{"compound": "epsilon-Fe (0001) surface", "system": "5.8 Å film", "measured": "Fe (δ, Im-3m): mean surface energy 2.08 J/m² (at the melting point)", "method": "LDA", "remark": "doubtful", "surface formation energy [J/m^2]": 3.60}
{"compound": "La-Cu-Al compound LaCuAl3", "space_group": "I4mm, no. 107", "system": "(100) surface, 4.3 Å film", "method": "r2SCAN", "N(E) within ~0.2 eV of EF [states/eV per atom]": 0.611}
{"compound": "Ga3SeS2", "space_group": "C2/m", "system": "sheet, 1 layer", "method": "r2SCAN+rVV10", "ionization potential [eV]": 6.37}
{"compound": "Hf2ZrS3Se3", "space_group": "Cm, no. 8", "system": "isolated sheet, 1 layer", "method": "PBE+D3(BJ)", "EA [eV]": 5.10}
{"compound": "Si7C2Ge5", "space_group": "R3m, no. 160", "system": "substitutional bismuth on the germanium site (Bi(Ge)) (site 4 of 5), 1 in 15", "method": "GFN1-xTB (tight binding)", "N(E) within ~0.4 eV of EF [states/eV per atom]": 0.117}
{"compound": "Li3PSe4", "space_group": "I-42m", "system": "Zn substituting for Li (site 2 of 2), 1 in 12", "method": "PBE", "a [Å]": 5.922, "c [Å]": 10.79, "average nearest-neighbor distance at the 4-coordinate dopant site [Å]": 2.489, "relative change in volume per atom [%]": 0.081}
{"compound": "Ag-Pd-Sn compound Ag2PdSn", "space_group": "Pmmn, no. 59", "system": "(100) surface, 7.0 Å film", "method": "PBE", "N(E) within ~0.2 eV of EF [states/eV per atom]": 0.382}
{"compound": "In2SeS", "space_group": "Pmn21", "system": "(100) surface, 8.2 Å film", "method": "PET-OMat-S (machine-learned potential)", "surface formation energy [J/m^2]": 0.41}
{"compound": "BaNCSCl (010) surface", "space_group": "P21/m, no. 11", "system": "4.6 Å film", "method": "PBEsol", "EA [eV]": 2.34}
{"compound": "La2Y2N3F3", "space_group": "Pm", "system": "Sr substituting for La (next to 4 F and 3 N), 12.5% Sr", "method": "PBEsol", "a [Å]": 6.053, "length of lattice vector b [Å]": 3.732, "c [Å]": 7.007, "average nearest-neighbor distance at the 7-coordinate dopant site [Å]": 2.605, "relative change in volume per atom [%]": 0.001}
{"compound": "AlAs (aluminum arsenide)", "system": "(10-10)-oriented film, about 14 Å thick, with Sb for the outermost As", "method": "PBEsol", "mean nearest-neighbour distance [Å]": 2.471, "thickness between the outermost atoms [Å]": 12.73, "minimum distance d_min from a substitution site to any atom in the rest of the slab [Å]": 2.564}
{"compound": "Co-Fe compound CoFe", "space_group": "P21/m, no. 11", "system": "(010) surface, 7.9 Å film", "method": "PBEsol", "mean nearest-neighbour distance [Å]": 2.374, "distance between the top and bottom atomic planes of the slab [Å]": 5.955, "shortest interatomic distance [Å]": 2.350}
{"compound": "wurtzite BP (10-10) surface", "system": "8.3 Å film", "method": "AM05", "remark": "doubtful: it includes the strain energy of another functional's geometry", "surface formation energy [J/m^2]": 1.73}
{"compound": "WSSe", "space_group": "P-3m1", "system": "sheet, 1 layer", "method": "WC", "directionally averaged hole effective mass (harmonic mean) [m_0]": 0.471}
{"compound": "Ta-Ru-Al compound TaRu2Al", "space_group": "P4/mmm, no. 123", "method": "PET-OMAD-S (machine-learned potential)", "shear modulus (VRH average) [GPa]": 125.9, "modulus of elasticity (Hill average) [GPa]": 319.9, "c11 [GPa]": 406.7, "c12 [GPa]": 156.2, "c13 [GPa]": 139.9, "c33 [GPa]": 407.5}
{"compound": "ScInN2 (scandium indium nitride)", "space_group": "P4/mmm, no. 123", "method": "r2SCAN", "remark": "doubtful: it includes the strain energy of another functional's geometry", "E_form [eV per atom]": -1.02}
{"compound": "PbSnSSe", "space_group": "R3m, no. 160", "method": "PBEsol", "volume [Å³/atom]": 25.9}
{"compound": "Ir4Ni2Pd2Ge3Si5", "space_group": "Pm, no. 6", "method": "r2SCAN", "E_form [eV per atom]": -0.52}
{"compound": "Hf2ZrC3 (hafnium zirconium carbide)", "space_group": "P-3m1, no. 164", "system": "(10-10) surface, 8.5 Å film", "method": "PBEsol", "surface formation energy [J/m^2]": 4.20}
{"compound": "SnGeTiSiO8", "space_group": "Imm2, no. 44", "system": "substitutional nitrogen on the oxygen site (N(O)) (next to 1 Ge, 1 Si and 1 Ti), 1 in 24", "method": "r2SCAN", "net magnetic moment of the simulation cell (spin only) [Bohr magnetons]": 1, "maximum local spin moment [Bohr magnetons]": 0.640}
{"compound": "BaSrZrTiO6", "space_group": "Pm", "method": "PBE", "volume [Å³/atom]": 13.7}
{"compound": "Si-I", "measured": "volume 20.02 Å³/atom (298 K, diffraction)", "method": "SevenNet-l3i5 (machine-learned potential)", "volume [Å³/atom]": 20.4}
{"compound": "ScIn2GaAl2N6", "space_group": "Cm, no. 8", "method": "PET-OMat-S (machine-learned potential)", "shear modulus (VRH average) [GPa]": 68.83, "modulus of elasticity (Hill average) [GPa]": 178.8, "highest Γ-point phonon frequency of the simulation cell [cm-1]": 686.2, "mixing enthalpy with respect to Cm ScGa3Al2N6 and Cm ScIn3Al2N6 [meV/atom]": 1.294, "Voigt-Reuss-Hill Poisson ratio ν_VRH": 0.299, "speed of sound (longitudinal, polycrystalline) [km s⁻¹]": 6.876}
{"compound": "beta-GaSe", "system": "isolated sheet, 2 layers", "measured": "GaSe (P63/mmc): band gap 2.3 eV (film, 3 layers, 77 K, scanning tunnelling spectroscopy)", "method": "HSE06@PBE", "calculated band gap [eV]": 2.26}